[PET-OMAD-S+D3(BJ) (machine-learned potential)] chalcopyrite silver gallium telluride (remark: without LO-TO splitting): ω_max(Γ) = 211 cm^-1
[PET-OMAD-S (machine-learned potential)] Na₃VS₂Se₂ (Fmm2, no. 42) (remark: without LO-TO splitting): ω_max(Γ) = 471 cm^-1
[PET-MAD-S 1.6 (machine-learned potential)] AlSb (F-43m), +2% uniaxial strain along [110], other dimensions held (remark: without LO-TO splitting): ω_max(Γ) = 302 cm^-1 [lab value: unstrained AlSb (F-43m): highest zone-centre phonon = 319 cm⁻¹ (infrared reststrahlen reflectivity)]
[r2SCAN] Hg₂ZnSeTe₂ (Imm2, no. 44), uniaxially strained by -1.2% along [100] (remark: without LO-TO splitting): ω_max(Γ) = 179 cm^-1